Compound, Space group, Case, Method, Remark, Result, measured
triclinic Ni4RuCo3Si4, P-1, -, HSE06, doubtful: it includes the strain energy of another functional's geometry, relative energy vs. Pm ordering 195.9 meV/atom, -
orthorhombic Sc2Te3, Fddd, -, TPSSh, -, calculated direct band gap 0.557 eV, -
tetragonal Al3Co3Nb2, P4mm, under uniaxial strain of +0.75% in the [110] direction, r²SCAN, -, mean density of states in a window of roughly ±0.2 eV centred on E_F 0.675 states/eV per atom; elastic strain energy 0.586 meV/atom; stress along the uniaxial loading direction (positive for tension) 2.050 GPa, -
Al2B3N5, I-4m2, -, PBEsol, -, Hill-averaged shear modulus G_H 206.9 GPa; aggregate Young's modulus Y (VRH) 501.7 GPa; single-crystal elastic constant C11 640.8 GPa; single-crystal elastic constant C12 40.92 GPa; single-crystal elastic constant C13 170.2 GPa, -
orthorhombic Sn3TiO8, Immm, -, HSE06, doubtful, m_e* 0.43 m₀, -
LaNi, Cmcm, -, CHGNet 0.3.0 (machine-learned potential), -, cell volume per atom 23 A^3/atom, -
orthorhombic PtLa4SeS2, Imma, "Imma chemical order, 62% hetero-pairs", PET-MAD-S 1.6 (machine-learned potential), -, cell volume per atom 27 A^3/atom, -
orthorhombic Co4Ru2WMo, Amm2, -, PBEsol, -, enthalpy of formation -0.1 eV per atom, -
Ge2H6Zn, P21/c, -, LDA, -, m_e* 0.40 m₀, -
tetragonal Pb2TiMnLa, I-4m2, -, MACE-MPA-0 (machine-learned potential), not the ground state, Hill-averaged shear modulus G_H 15.33 GPa; aggregate Young's modulus Y (VRH) 42.36 GPa; single-crystal elastic constant C11 66.71 GPa; single-crystal elastic constant C12 53.61 GPa; single-crystal elastic constant C13 53.71 GPa; single-crystal elastic constant C33 84.74 GPa, -
hexagonal VCsCl3, -, -, PET-OMat-S (machine-learned potential), -, cell volume per atom 30 A^3/atom, volume 27.28 Å³/atom (diffraction)
hexagonal HfLa2CaO6, P-6m2, -, SevenNet-l3i5 (machine-learned potential), -, cell volume per atom 16 A^3/atom, -
Ti3TaMg2C2, P3m1, -, RPA@r2SCAN, -, enthalpy of formation -0.4 eV per atom, -
orthorhombic AlGa6N3As4, Imm2, strained +1.12% in shear between [010] and [001], N12, -, elastic strain energy 0.426 meV/atom; shearing stress (τ) 0.740 GPa, -
tetragonal AlLiO2, I-42d, -, LDA, -, cell volume per atom 10 A^3/atom, AlLiO2 (P41212): volume 10.52 Å³/atom (diffraction)
trigonal Cd7MgS5Se3, P3m1, -, PBEsol, -, cell volume per atom 26 A^3/atom, -